Simulation summary

According to PBE+D3(BJ), 1T-NbTe2 in P-3m1 (biaxially strained by -3% in the (0001) plane) has an atomic volume of 24 Å3/atom. When unstrained NbTe2 (C2/m) is measured, the volume is 26.20 Å³/atom (diffraction).